Simulation summary

A nanosheet of Cu2SO4 in #70 (1-layer) was studied in r2SCAN+D3(BJ), where its calculated bandgap equals 2.41 eV. A (110) slab of fergusonite NbYO4 in #15 (thickness t = 9.6 Å) was studied in optB88-vdW, where its calculated bandgap equals 3.39 eV. When bulk NbYO4 (monoclinic fergusonite, C2/c) is measured, the band gap is 4.55 eV (powder, UV-vis diffuse reflectance).